Compound	Symmetry	System	experimental value	Theory	Remark	Result
Ga₂Tl₂S₂TeSe	Pm, #6	-	-	DFT (PBEsol)	-	density 6.915 g cm⁻³; average nearest-neighbor distance 2.456 Å; unit cell dimension a 4.578 Å; unit cell dimension b 4.039 Å; lattice parameter c 10.64 Å; ∠(a, c) of the conventional cell 90.35 degrees
AgLaSb	P6₃/mmc, #194	-	-	MACE-MPA-0 (machine-learned potential)	without LO-TO splitting	ω_max(Γ) 159 cm-1
A15-type V₃Ge	-	uniaxially strained by +1.2% along [110]	unstrained V3Ge (Pm-3n): volume 13.69 Å³/atom (diffraction)	DFT (PBEsol)	-	V/N 13.1 Å³ per atom
Pt₂Ti₂S₃Se₅	Pm, #6	-	-	optB88-vdW	-	ΔEf -0.86 eV/atom
PtNi2Si4	R-3m	-	-	BLYP	-	theoretical VBM–CBM gap 0.00 eV
RbAlBr5Cl	P1	-	-	DFT (PBEsol)	-	transverse sound velocity vt of the polycrystalline aggregate 0.912 km/s; Debye temperature (elastic) 90.78 K
MgGeAs₂	Pna2₁, #33	-	-	DD-RSH-CAM	-	theoretical lowest direct band-gap energy E_dir 1.669 eV
Li₃As	Pm3̄n, #223	constrained to the Li₃P lattice	-	M06-HF	-	theoretical lowest direct band-gap energy E_dir 5.684 eV